First-principles data

ordered BeTe₀.₅Se₀.₅ [Cmmm]
functional: r2SCAN
formation energy from the elements: -0.61 eV per atom

rock-salt SnSe [Fm-3m]
functional: r2SCAN
bulk elastic modulus: 53 GPa
expt.: SnSe (alpha-SnSe, GeS type, orthorhombic Pnma): bulk modulus 31.1 GPa (synchrotron powder XRD in DAC)